## Ti2Co3Al (R-3m)
SevenNet-l3i5 (machine-learned potential) results
V/N: 12.9 Å³ per atom

## Hf3PdNi2 (P4/mmm, no. 123)
r2SCAN results
K0: 161 GPa

## Mn3FeCo2Ni6 (Pmm2, no. 25), on the lattice of Mn3FePt2Ni6
PBEsol results
magnetization M: 1.58 μ_B/atom

## GeSiCSn (Pmm2, no. 25)
HSE06 results
remark: doubtful: it includes the strain energy of another functional's geometry
formation energy per atom: 0.52 eV atom⁻¹

## Hf3Rh (Cmcm)
r2SCAN+SOC results
calculated band gap: 0.00 eV

## Zn3Sb2 (P-3m1)
PET-OMAD-S (machine-learned potential) results
V/N: 21.4 Å³ per atom

## CaTiAs2O8 (P-3, no. 147)
HSE06+BSE results
median optical transition energy: 6.812 eV

## Mn4NiIr3 (I4/mmm, no. 139)
r2SCAN results
electronic DOS in a window of about ±0.2 eV centered on the Fermi energy: 0.523 states/eV per atom
spin polarization around the Fermi energy: 95.30 %
largest on-site spin moment: 3.756 μ_B
atomic orbital magnetic moment (most magnetic element): 0.056 μ_B

## CsScH2P2O8 (P2_1/c, no. 14)
r2SCAN+D3(BJ) results
V/N: 12.7 Å³ per atom
measured: volume = 12.88 Å³/atom (295 K, diffraction)

## MoSn2S2Se4 (P3m1, no. 156)
r2SCAN+rVV10 results
a-axis lattice constant: 3.639 angstrom
c-axis length: 18.27 angstrom
crystal density: 5.655 g/cm3
mean nearest-neighbour (NN) spacing: 2.599 angstrom
minimum first-shell distance around Sn: 2.572 angstrom
longest Sn bond length in the first coordination shell: 2.662 angstrom

## TaMo3O8 (R-3, no. 148), on the lattice of TaRu3O8
r2SCAN results
mean nearest-neighbour (NN) spacing: 1.984 angstrom
mean bond length between the Mo site and its 6 nearest neighbours: 2.014 angstrom

## Sc2Te3 (Fddd, no. 70)
HSEsol results
calculated direct band gap: 0.336 eV